Task: estimate the SevenNet-0 (machine-learned potential) result for La2Ni4Zn3Ge3 (P6/mmm, No. 191) (+2.4% (0001) biaxial strain).
Answer: volume 17.3 Å³/atom

Task: estimate the SevenNet-0 (machine-learned potential) result for SnZnTeSe (R3m, No. 160).
Answer: volume 28.5 Å³/atom

Task: estimate the MACE-MPA-0 (machine-learned potential) result for AlSc2N3 (P-3m1, No. 164).
Answer: volume 10.5 Å³/atom

Task: estimate the DFT-PBEsol result for NiRu (P4/mmm).
Answer: volume 11.9 Å³/atom

Task: estimate the DFT-PBEsol result for GeZrO4 (P4/mmm).
Answer: volume 10.1 Å³/atom
In the lab, GeZrO4 (I41/a) shows a volume of 10.41 Å³/atom (diffraction).

Q: What does DFT-PBEsol give for Ga5AlN6 (P3m1, No. 156) (+1.6% (0001) biaxial strain)?
A: The volume is 11.5 Å³/atom.

Task: estimate the DFT-PBEsol result for PbHgSSe (Pmm2, No. 25).
Answer: volume 25.3 Å³/atom

Q: What does PBE+D3(BJ) give for NbSnSe2Te2 (P2/m) (-4.5% biaxial strain in the (001) plane)?
A: The volume is 24.8 Å³/atom.

Task: estimate the MACE-MPA-0 (machine-learned potential) result for MgZn5O6 (P3m1, No. 156).
Answer: volume 12.4 Å³/atom

Q: What does rev-vdW-DF2 give for MgAg (Pm-3m, No. 221)?
A: The volume is 18.0 Å³/atom.
In the lab, it shows a volume of 18.00 Å³/atom (diffraction).

Q: What does DFT-PBEsol give for Mo (Im-3m)?
A: The volume is 15.3 Å³/atom.
Experiment gives Mo (Im-3m) a volume of 15.59 Å³/atom (diffraction).

Q: What does DFT-PBEsol give for anhydrite-type NaO4Cl?
A: The volume is 13.7 Å³/atom.
Measurements on NaO4Cl (Cmcm) find a volume of 13.58 Å³/atom (diffraction).

Task: estimate the rev-vdW-DF2 result for Si5C4Ge (R3m, No. 160).
Answer: volume 12.6 Å³/atom

Q: What does PET-MAD-S 1.6 (machine-learned potential) give for Cd4S3Se (Pm, No. 6)?
A: The volume is 26.2 Å³/atom.

Q: What does rigid-ion Morse (force field) give for SrTiO3 (Amm2, No. 38) (under uniaxial strain of +1.6% in the [100] direction)?
A: The volume is 12.1 Å³/atom.
Measurements on unstrained SrTiO3 (Pm-3m) find a volume of 11.91 Å³/atom (diffraction).

Q: What does DFT-PBE give for H4MnO2Cl2 (C2/m, No. 12)?
A: The volume is 14.0 Å³/atom.
Experimentally, it has a volume of 13.22 Å³/atom (diffraction).

Q: What does DFT-PBEsol give for rutile TiO2 (P42/mnm) (+1% uniaxial strain along [001])?
A: The volume is 10.4 Å³/atom.
In the lab, unstrained TiO2 (P42/mnm) shows a volume of 10.41 Å³/atom (diffraction).

Task: estimate the rigid-ion Morse (force field) result for CoZnO2 (Cm, No. 8) (-0.75% (001) biaxial strain).
Answer: volume 11.7 Å³/atom

Task: estimate the DFT (LDA) result for LaY2ScO6 (R3, No. 146) (under uniaxial strain of -1% in the [11-20] direction).
Answer: volume 13.5 Å³/atom

Task: estimate the DFT-PBE result for ilmenite TiFeO3 (R-3, No. 148) (+1.2% (0001) biaxial strain).
Answer: volume 10.6 Å³/atom
Measurements on unstrained TiFeO3 (R-3) find a volume of 10.53 Å³/atom (diffraction).

Q: What does DFT-PBEsol give for Mg2STe (P3m1, No. 156) (-2% (0001) biaxial strain)?
A: The volume is 27.0 Å³/atom.

Q: What does WC give for HgZn4S3Se2 (Cm, No. 8) (-2% (0001) biaxial strain)?
A: The volume is 21.4 Å³/atom.

Task: estimate the AM05 result for Fe2CoPd (P4/mmm).
Answer: volume 12.1 Å³/atom

Q: What does DFT-PBE give for nantokite (CuCl)?
A: The volume is 20.0 Å³/atom.
Measurements on it find a volume of 19.90 Å³/atom (diffraction).

Q: What does PBE+D3(BJ) give for W3SnSSe7 (P3m1, No. 156) (-0.8% (0001) biaxial strain)?
A: The volume is 20.3 Å³/atom.

Q: What does DFT (LDA) give for Pt3TeSSe4 (Cm, No. 8) (at 3 gigapascals)?
A: The volume is 19.4 Å³/atom.

Q: What does PET-OMAD-S (machine-learned potential) give for Pb4S3Se (R-3m, No. 166)?
A: The volume is 26.4 Å³/atom.

Task: estimate the MACE-MPA-0 (machine-learned potential) result for CoPtSi2 (Pmc2_1, No. 26).
Answer: volume 13.4 Å³/atom

Task: estimate the PET-OMat-S (machine-learned potential) result for orthorhombic ZnGeN2 (Pna21) (-1.5% biaxial strain in the (001) plane).
Answer: volume 11.5 Å³/atom
Measurements on unstrained ZnGeN2 (Pna21) find a volume of 11.40 Å³/atom (diffraction).

Q: What does CHGNet 0.3.0 (machine-learned potential) give for BaSrTiZrO6 (F-43m) (-2.4% biaxial strain in the (001) plane)?
A: The volume is 13.4 Å³/atom.

Q: What does MACE-MPA-0 (machine-learned potential) give for ZrO2 (Pca21)?
A: The volume is 11.8 Å³/atom.
Experiment gives it a volume of 11.28 Å³/atom (diffraction).

Task: estimate the DFT-PBEsol result for TaVO5 (I4mm, No. 107).
Answer: volume 16.9 Å³/atom
Measurements on TaVO5 (Pnma) find a volume of 16.19 Å³/atom (diffraction).